[PBEsol] W3MoCrN5 in P3m1, -0.5% uniaxial strain along [0001] (remark: doubtful): net magnetization = 0.07 μ_B/atom
[RPBE] B1 CrN (remark: not the ground state): volume = 9.2 Å3/atom [measured: volume = 8.92 Å³/atom (diffraction)]
[PET-OMAD-S (machine-learned potential)] C2MoV in #123, (110)-plane biaxial strain: +0.75%: volume = 9.6 Å3/atom
[PBEsol] ordered Ga0.75Al0.25N in #156, under 10 GPa pressure: volume = 10.6 Å3/atom
[PW91] GeO4Zr in #65: hole effective mass (harmonic mean over directions) = 1.709 m_e, Voigt–Reuss–Hill shear modulus = 97.97 GPa, VRH-averaged elastic modulus E = 251.8 GPa, VRH Poisson's ratio = 0.285, polycrystalline longitudinal sound velocity = 7.746 km s⁻¹
[rev-vdW-DF2] B2 RuAl in Pm-3m: density of states within about 0.2 eV of the Fermi energy = 0.801 states/eV per atom, Fermi velocity averaged over the Fermi surface = 5.530 10⁵ m/s
[GLLB-SC] Pb2HfTiO6 in P4mm, +3% biaxial strain in the (001) plane: theoretical bandgap = 4.16 eV
[WC] ClOV, two-dimensional structure, +2% equibiaxial in-plane strain: theoretical bandgap = 0.00 eV
[PBEsol] Hg3STe2 in P3m1: lowest optical-branch frequency at the BZ center (negative for an imaginary mode) = 17.51 cm⁻¹
[LDA] WO3 in Pm-3m: polycrystalline shear wave velocity = 4.343 km s⁻¹, elastic-constant Debye temperature TD = 603.2 K [measured: WO3 (phase not stated): Debye temperature = 380 K (1 to 55 K, calorimetric, heat capacity)]
[PBE+D3] K5RbS6 in #38, (100)-plane biaxial strain: -3%: volume = 30.2 Å3/atom
[PBE] GeO6SiSn in #3: ΔEf = -1.81 eV per atom
[PBE+U] Cs2Cr4O9 in P42/m: volume = 17.5 Å3/atom
[PBE] ordered CuCl0.5Br0.5 in #156: me* = 0.17 m_e
[PBEsol] Co3Ni2Si10 in #166, (11-20)-plane biaxial strain: -4.5%: density of states within about 0.4 eV of the Fermi energy = 0.210 states/eV per atom
[PBEsol+U] AgInW2O8 in I-4: me* = 0.74 m_e